Calculated properties

At the WC level, Al4AsSb3 (P3m1) (remark: doubtful: the gap is so narrow that the bands may be inverted) shows a m_h* (harmonic average over directions) of 0.199 m_0.
According to MACE-MPA-0 (machine-learned potential), BeS4SeZn4 (R3m) has a formation energy of -0.80 eV atom⁻¹.
According to DFT-r2SCAN, scandium arsenate (ScAsO4) (Cmmm) has a crystal density of 4.822 g cm⁻³, a ⟨d_NN⟩ of 1.866 angstrom, an a-axis lattice constant of 6.373 angstrom, a b lattice parameter of 6.733 angstrom, a cell parameter along the c axis of 2.951 angstrom and an avg. NN distance at the As site (6 neighbors) of 1.865 angstrom.
At the DFT-r2SCAN level, RhSn2 (I4/mcm) shows an electronic DOS in a window of about ±0.2 eV centered on the Fermi energy of 0.367 states/eV per atom, a Drude plasma energy ħω_p averaged over directions of 5.060 eV, a ħω_p,ab of 5.418 eV, a c-axis Drude plasma frequency of 4.254 eV, a ρ × λ (directional average) of 15.07 10⁻¹⁶ Ω m² and a resistivity–mean free path product in the basal plane of 13.54 10⁻¹⁶ Ω m².
At the PET-MAD-S 1.6 (machine-learned potential) level, BaCuO2SeSr (I4/mmm) (+1.5% biaxial strain in the (001) plane, other dimensions held) shows a min. optical phonon freq. at Γ (imag. as negative) of 76.90 cm-1.
According to DFT (LDA), BeCd2Se3 (P3m1) has a formation energy of -0.52 eV atom⁻¹.
When BaSi2 (Pnma) is measured, the smallest direct gap is 1.39 eV (film, 500 nm, 295 K, direct absorption edge from photocurrent spectrum). According to MVS, orthorhombic barium disilicide (Pnma) (-1% uniaxial strain along [010]) has a computed minimum direct band gap of 1.289 eV.
According to DFT-PBEsol, orthorhombic CuO2Sr (at 5 GPa) has a min. optical phonon freq. at Γ (imag. as negative) of 75.17 cm-1.
According to DFT (LDA), BaNi4Si4Sr3 (I4mm) (+1.5% biaxial strain in the (100) plane) has an electronic DOS in a window of about ±0.4 eV centered on the Fermi energy of 0.700 states/eV per atom.
At the DFT-r2SCAN level, KLiO4Se (F-43m) shows an electron effective mass m* of 0.65 m_0.
According to DFT-r2SCAN, MgSn5 (P-62m) (+0.75% uniaxial strain along [0001]) has a min. optical phonon freq. at Γ (imag. as negative) of 10.47 cm-1.
According to DFT-PBEsol, Ag4Au2NbS5Se3Ta (Pm) has an incompressibility of 31 GPa.
At the DFT-PBEsol level, LaN2 (C2/c) shows a min. optical phonon freq. at Γ (imag. as negative) of 107.2 cm-1, an EPC constant λ of 0.412 and a mean free path l_e of conduction electrons at room temperature of 5.838 nm.
According to DFT-PBEsol, BaHfP2 (R-3m) has a formation energy of -1.16 eV atom⁻¹.
According to SCAN+rVV10, Mg6Hf2ZrIn3 (C2/m) (at 2 GPa) has a computed electronic band gap of 0.00 eV.
At the rVV10 level, MoSe8Sn2W (P3m1) shows a V/N of 23.8 A^3/atom.
According to MS-PBEl, Nb2Ni (I4/mcm) has a formation energy of -0.19 eV atom⁻¹.
At the DFT-r2SCAN level, BiCaNa (F-43m) shows a formation energy of -0.83 eV atom⁻¹.
According to DFT-HSE06, CaIr2Nb2 (I4/mmm) has a V/N of 20.4 A^3/atom.
According to MACE-MPA-0 (machine-learned potential), CoMnSe4Zn2 (P-42m) (+1.5% uniaxial strain along [001]) (remark: doubtful: it relaxed to a cell whose proportions differ from the given one's by over 8%) has a strain energy of 0.445 meV/atom and a uniaxial stress σ (positive in tension) of 0.408 GPa.
At the DFT-PBEsol level, MgZn2In2O6 (R3m) shows a Debye temperature (elastic) of 407.2 K.
According to optB88-vdW, Cs2H2SSe (Pm) (on the lattice of Rb2H2SSe) has a computed electronic band gap of 3.00 eV.
According to DFT-r2SCAN, B3N4Ti (Pm) has an electronic DOS in a window of about ±0.2 eV centered on the Fermi energy of 0.193 states/eV per atom.
At the DFT-r2SCAN level, CoRuSc2 (Fm-3m) shows a formation energy of -0.44 eV atom⁻¹.
At the DFT (LDA) level, AlNi2Pd (P4/mmm) (-1% uniaxial strain along [001]) shows an electronic DOS in a window of about ±0.2 eV centered on the Fermi energy of 1.051 states/eV per atom, a mean carrier speed at the Fermi energy of 2.407 10⁵ m/s, a spin polarization around the Fermi energy of -20.49 % and a max. atomic spin moment m_s of 0.208 μ_B.
According to rVV10, GeSeSnTe (Pmn21) has a min. optical phonon freq. at Γ (imag. as negative) of 14.90 cm-1.
According to DFT-HSE06, BCuHg2S4 (I-4) has a computed minimum direct band gap of 1.352 eV and a m_h* (harmonic average over directions) of 0.356 m_0.
According to SevenNet-l3i5+D3(BJ) (machine-learned potential), F6LiRu (P312) has a polycrystalline shear modulus in the Voigt-Reuss-Hill approximation of 17.73 GPa, a VRH Young's modulus of 44.94 GPa, a C11 of 52.54 GPa, a C12 of 19.04 GPa, a C13 of 19.73 GPa and a C33 of 70.24 GPa.
According to LAK, CaLa2Ru (P4/mmm) (remark: doubtful) has a mean carrier speed at the Fermi energy of 2.636 10⁵ m/s.
According to rev-vdW-DF2, PbSeSnTe (Amm2) has a V/N of 30.3 A^3/atom.
At the DFT-HSE06 level, AlGeTi (P-62m) shows a computed electronic band gap of 0.00 eV.
According to PET-MAD-S 1.6+D3(BJ) (machine-learned potential), tungsten thiotetrachloride (WSCl4) (P-1) (at 2 GPa) (remark: without LO-TO splitting) has a highest Γ-point phonon frequency of 575 cm-1.